Computed values

Calculations on cubic perovskite strontium metasilicate (pressurized to 10 GPa) with AFQMC yield a bulk modulus of 273 GPa. Measurements on SrSiO3 (Pm-3m) at ambient pressure find a bulk modulus of 211 GPa (diamond-anvil cell P-V data).

Calculations on AlGa₃PAs₃ (Pmm2, no. 25) with PET-OMAD-S (machine-learned potential) yield a ΔE_f of -0.36 eV/atom.